First-principles data

[r2SCAN] AuCu3-type PuPt3: magnetic moment = 1.09 μB/atom
[r²SCAN+U] Na2FeRhO4 (space group No. 10): magnetic moment = 0.00 μB/atom
[r2SCAN] Ti6CoNi5 (space group No. 12): magnetic moment = 0.16 μB/atom
[r²SCAN+rVV10] CoCd4Po5 (space group No. 82): magnetic moment = 0.00 μB/atom
[r2SCAN] Hf3MnCo2 (space group No. 123): magnetic moment = 0.22 μB/atom
[r²SCAN+U] NaCrF6 (space group No. 62): magnetic moment = 0.12 μB/atom
[r²SCAN+U] Na2FeSnF6 (space group No. 1): magnetic moment = 0.40 μB/atom
[r²SCAN+rVV10] KAgPaTe3 (space group No. 63): magnetic moment = 0.00 μB/atom
[r²SCAN+U] RbSrPu2I8 (space group No. 10): magnetic moment = 0.92 μB/atom
[r2SCAN] BaAm(PO4)2 (space group No. 15): magnetic moment = 0.42 μB/atom
[r2SCAN] Cr2GaC (space group R3m): magnetic moment = 0.00 μB/atom
[r2SCAN] Sc6FeCu5 (space group No. 71): magnetic moment = 0.00 μB/atom
[r²SCAN+rVV10] MnTi4S8 (space group P-3m1): magnetic moment = 0.24 μB/atom
[r2SCAN] Sc3ZnC (space group No. 167): magnetic moment = 0.00 μB/atom
[r2SCAN] Eu3(BO3)2 (space group No. 15): magnetic moment = 1.91 μB/atom
[r²SCAN+U] MnHfTiO6 (space group No. 102): magnetic moment = 0.00 μB/atom
[r²SCAN+rVV10] chromium ditelluride (space group No. 186): magnetic moment = 0.85 μB/atom; vs experiment: CrTe2 (P-3m1): saturation moment per atom 0.7 μB (magnetisation)
[r²SCAN+rVV10] PaI2Br (space group Imm2): magnetic moment = 0.00 μB/atom
[r2SCAN] Y4MgCo (space group No. 216): magnetic moment = 0.00 μB/atom
[r2SCAN] WNiPd4 (space group No. 15): magnetic moment = 0.08 μB/atom
[r²SCAN+U+rVV10] AgMoCl6 (space group No. 2): magnetic moment = 0.00 μB/atom
[r2SCAN] UPtGa (space group No. 189): magnetic moment = 0.00 μB/atom; vs experiment: saturation moment per atom 0.4 μB (Fe2P type, polycrystal, 4.2 K, spontaneous moment)
[r²SCAN+rVV10] Cs2NpBr5Cl (space group No. 107): magnetic moment = 0.00 μB/atom
[r2SCAN] VMn2NiP2 (space group No. 26): magnetic moment = 0.00 μB/atom
[r²SCAN+U] BaNi3FeO8 (space group C2/m): magnetic moment = 0.00 μB/atom
[r2SCAN] Sr2NiPt4Ga3 (space group No. 115): magnetic moment = 0.05 μB/atom
[r2SCAN] Cu15Ti2V3S20 (space group No. 111): magnetic moment = 0.03 μB/atom
[r²SCAN+U] CoRh2GeO6 (space group No. 146): magnetic moment = 0.30 μB/atom
[r²SCAN+U] RbV3F9 (space group No. 191): magnetic moment = 0.54 μB/atom
[r2SCAN] copper(II) cyanamide (space group No. 63): magnetic moment = 0.00 μB/atom
[r2SCAN] Mn3P (space group Cmcm): magnetic moment = 0.00 μB/atom
[r2SCAN] LaFeGa4 (space group No. 63): magnetic moment = 0.00 μB/atom